DFT results

RhAgNiAl5 (P3m1); MACE-MPA-0 (machine-learned potential); average volume per atom: 15.4 Å³ per atom
tetragonal BaAu2P2 (I4/mmm, No. 139); SOGGA; average volume per atom: 20.0 Å³ per atom
tetragonal ZrIr2Au (P4/mmm, No. 123); DFT (r2SCAN); average volume per atom: 16.2 Å³ per atom
hexagonal SrAuAs (P-6m2, No. 187), (0001)-plane biaxial strain: +2.4%; HSE03+SOC; average volume per atom: 25.9 Å³ per atom
orthorhombic VTe3 (Cmcm, No. 63), external pressure of 1 GPa; r²SCAN+D3(BJ); average volume per atom: 24.0 Å³ per atom
monoclinic Zr2V2Si3 (C2/m, No. 12); DFT (PBEsol); average volume per atom: 15.6 Å³ per atom
monoclinic LaCe2Sn3Bi6 (C2/m, No. 12), +3% axial strain in the [010] direction; DFT (r2SCAN); average volume per atom: 29.5 Å³ per atom
tetragonal Hf2Cu2AlSiAs2 (P-4m2, No. 115); r²SCAN+SOC; average volume per atom: 16.1 Å³ per atom
trigonal barium silicide (P-3m1, No. 164), -3% axial strain in the [1-100] direction; DFT (PBEsol); average volume per atom: 24.2 Å³ per atom [experiment: unstrained BaSi2 (P-3m1): volume = 25.20 Å³/atom (diffraction)]
rhombohedral Rb2K2CdBi2 (R-3m, No. 166); SevenNet-l3i5 (machine-learned potential); average volume per atom: 51.9 Å³ per atom
monoclinic Ir2Ag3Cu2 (C2/m, No. 12); DFT (PBEsol); average volume per atom: 14.5 Å³ per atom
AgFeO2 (P63/mmc), spins parallel; DFT (PBEsol); average volume per atom: 10.8 Å³ per atom [experiment: AgFeO2 (R-3m): volume = 12.39 Å³/atom (diffraction)]
rhombohedral Cd7S3Te4 (R3m, No. 160); Stillinger-Weber (force field); average volume per atom: 29.8 Å³ per atom
tetragonal MoGaOF2 (P4/mmm, No. 123); DFT (r2SCAN); average volume per atom: 14.1 Å³ per atom
monoclinic MgLa2FeO6 (C2/m, No. 12), external pressure of 6 GPa; DFT (PBEsol); average volume per atom: 10.9 Å³ per atom
tetragonal V2WAl (P4_2/mmc, No. 131); PET-OMat-S (machine-learned potential); average volume per atom: 14.5 Å³ per atom
Rh3ReAs4 (Pm), +2% biaxial strain in the (001) plane; DFT (PBEsol); average volume per atom: 15.6 Å³ per atom
hexagonal UIr3B2 (P6/mmm, No. 191); DFT (LDA); average volume per atom: 13.0 Å³ per atom [experiment: volume = 13.24 Å³/atom (diffraction)]
cubic CrIn12 (Im-3, No. 204); hybrid DFT (HSE06) (remark: not the ground state); average volume per atom: 25.5 Å³ per atom
tetragonal AlCrRh4Ga2 (P4/mmm, No. 123), external pressure of 9 GPa; DFT (PBEsol); average volume per atom: 12.8 Å³ per atom
orthorhombic Ca3EuNi4Ge3 (Cmcm, No. 63); PBE+U; average volume per atom: 20.0 Å³ per atom
Ac2SiI2 (P-3m1), +2% biaxial strain in the (0001) plane; MACE-MPA-0+D3(BJ) (machine-learned potential); average volume per atom: 38.4 Å³ per atom
rhombohedral HgZn3S3Te (R3m, No. 160), (0001)-plane biaxial strain: +0.8%; DFT (r2SCAN); average volume per atom: 23.3 Å³ per atom
Sr2UMgO6 (Fm-3m); PET-OMat-S (machine-learned potential); average volume per atom: 14.3 Å³ per atom
rhombohedral Pb2LaTaO6 (R-3, No. 148); BLYP; average volume per atom: 16.5 Å³ per atom
trigonal Zr2C (dizirconium carbide) (P-3m1, No. 164); MACE-MPA-0 (machine-learned potential); average volume per atom: 17.3 Å³ per atom
triclinic C3H5NS2 (P-1, No. 2), external pressure of 4.5 GPa; HSE06+D3; average volume per atom: 9.2 Å³ per atom [experiment: C3H5NS2 (P-1) at ambient pressure: volume = 11.34 Å³/atom (120 K, diffraction)]
inverse Heusler Fe2CoSi (F-43m, No. 216); DFT (r2SCAN); average volume per atom: 10.8 Å³ per atom
tetragonal TiNbN2 (P4/mmm, No. 123); DFT (LDA); average volume per atom: 9.9 Å³ per atom
rhombohedral SnGeSeTe (R3m, No. 160), (10-10)-plane biaxial strain: +1%; mBEEF; average volume per atom: 27.7 Å³ per atom
La2Pt2O7 (Fd-3m); DFT (r2SCAN); average volume per atom: 13.3 Å³ per atom
Ba3ScCa2O9 (P-3m1); DFT (PBEsol); average volume per atom: 15.8 Å³ per atom